First-principles data

crystal & symmetry & case & theory & remark & result & measured \\
\hline
α-Ti & - & - & PET-MAD-S 1.6 (machine-learned potential) & - & K_0 98 GPa & bulk modulus 106.4 GPa (polycrystal, 293 K, resonant ultrasound spectroscopy) \\
GaIn3 & Cmmm & - & r²SCAN & - & formation energy per atom 0.05 eV/atom & - \\
Al9CuAg2 & P4/mmm & - & PET-OMat-S (machine-learned potential) & - & lowest ω_opt(Γ) (< 0 if imaginary) 22.86 cm^-1 & - \\
AlScO3 & R32 & uniaxial ε_[0001] = +1.5%, ε_⊥ = 0 & GGA-PBEsol & - & energy relative to the unstrained structure 2.073 meV per atom; tension-positive uniaxial stress 4.712 GPa & - \\
Al4Ni3Pt & P4/mmm & [110] axis strained uniaxially by -1.5% & GGA-PBE & - & DOS within ~0.2 eV of E_F 0.421 states/eV per atom & - \\
AlSb & F-43m & on the lattice of GaSb & GGA-PBE & - & harmonic average of the effective mass of holes over crystal directions 0.167 m0 & unstrained AlSb (F-43m): hole mass 0.4 m_e \\
Al3P2As & C222 & - & PET-MAD-S 1.6 (machine-learned potential) & - & isotropic aggregate V_P 6.898 km/s; polycrystalline transverse sound velocity 3.977 km/s; Debye temperature Θ_D from the average sound velocity 474.3 K & - \\
W3Nb2C2N3 & Pm & +1% equibiaxial strain in (010) & DFT-LDA & doubtful & energy relative to the unstrained structure 5.147 meV per atom & - \\
Sn6PAs3 & R-3m & at 0.5 GPa & GGA-PBEsol & - & lattice parameter a 9.301 Å; unit-cell edge length c 11.63 Å; mass density 5.533 g/cc; average nearest-neighbour interatomic distance 2.820 Å; shortest P–neighbor distance in the first coordination shell 2.794 Å; distance from phosphorus to the furthest atom in its first coordination sphere 2.794 Å & - \\
Fe2IrNi5 & I4/mmm & - & GGA-PBE & doubtful & DOS within ~0.2 eV of E_F 0.802 states/eV per atom & - \\
RuNiAl2 & P4mm & +1% uniaxial strain along [001] & TPSS & - & V/N 12.7 Å^3/atom & - \\
W2MoS9 & Cmmm & under 4 GPa & GFN1-xTB (tight binding) & - & V/N 26.2 Å^3/atom & - \\
NaInS2 & R-3m & +2.4% biaxial strain in the (0001) plane & DFT-LDA & - & V/N 20.6 Å^3/atom & unstrained NaInS2 (R-3m): volume 20.76 Å³/atom (diffraction) \\
GeSi3 & R3m & +4.5% equibiaxial strain in (0001) & Tersoff (force field) & - & energy relative to the unstrained structure 50.20 meV per atom; average in-plane stress (σ_xx + σ_yy)/2 (tensile > 0) 8.095 GPa & - \\
Ag4CuInSn2 & Pm & -2% biaxial strain in the (010) plane & r²SCAN & - & V/N 19.2 Å^3/atom & - \\
Pb3SeO6 & Cmcm & - & rev-vdW-DF2 & - & V/N 19.4 Å^3/atom & - \\
Cs2AgBiBr6 & Fm-3m & - & GGA-PBEsol & - & lattice parameter a 11.20 Å; mass density 5.024 g/cc; average nearest-neighbour interatomic distance 3.006 Å & a = 11.25 Å (cubic double perovskite, single crystal, 298 K) \\
Fe12Tm2P7 & P-6 & - & GGA-PBE & - & lattice parameter a 8.921 Å; unit-cell edge length c 3.627 Å & - \\
HfZnO3 & R32 & +0.75% uniaxial strain along [0001] & PBE+U & - & CBM effective mass 0.37 m0 & - \\
AuSbV2O7 & C2 & +1.5% equibiaxial strain in (001) & GGA-PBEsol & doubtful & harmonic average of the effective mass of holes over crystal directions 1.659 m0 & - \\
CrIrSr3O6 & R-3c & - & r²SCAN & - & max. atomic spin moment m_s 2.910 μB & - \\
Sb2Te3 & - & 2D form & DFT-LDA & - & calculated lowest direct band-gap energy E_dir 0.834 eV & - \\
Sb2B3N5 & R3m & lattice parameters set to In2B3N5 values & GGA-PBE & - & DOS within ~0.2 eV of E_F 0.201 states/eV per atom & - \\
Ti2IrNi & Fm-3m & - & r²SCAN & - & DOS within ~0.2 eV of E_F 0.910 states/eV per atom; mean magnitude of the group velocity on the Fermi surface 3.216 10⁵ m/s & - \\
Al2AsPO8 & I-4 & +2.4% biaxial strain in the (001) plane & PET-MAD-S 1.6 (machine-learned potential) & - & energy relative to the unstrained structure 2.127 meV per atom; average in-plane stress (σ_xx + σ_yy)/2 (tensile > 0) 1.037 GPa & - \\
demicheleite-(Cl) (BiSCl) & - & uniaxial ε_[010] = +3%, ε_⊥ = 0 & PET-MAD-S 1.6+D3(BJ) (machine-learned potential) & - & energy relative to the unstrained structure 4.695 meV per atom; tension-positive uniaxial stress 1.908 GPa & - \\
Mn6Ga2CN & P4/mmm & -2.25% uniaxial strain along [001] & GGA-PBE & - & mean transverse normal strain 0.460 % & - \\
Mn2Na2B2O7 & Cc & - & PBE+U & - & formation energy per atom -2.28 eV/atom & - \\
SnSiO4 & P2 & - & GGA-PBE & doubtful: it includes the strain energy of another functional's geometry & formation energy per atom -1.98 eV/atom & - \\
Fe2PtPd & P4/mmm & - & GGA-PBEsol & - & net magnetization 1.67 μ_B/atom & - \\
MgGaB2C2 & Pmm2 & - & PET-OMat-S (machine-learned potential) & without LO-TO splitting & highest optical phonon frequency at Γ 1300 cm^-1 & - \\
cubic perovskite TiMgO3 & - & - & rigid-ion Morse (force field) & - & V/N 11.1 Å^3/atom & TiMgO3 (R-3): volume 10.25 Å³/atom (diffraction) \\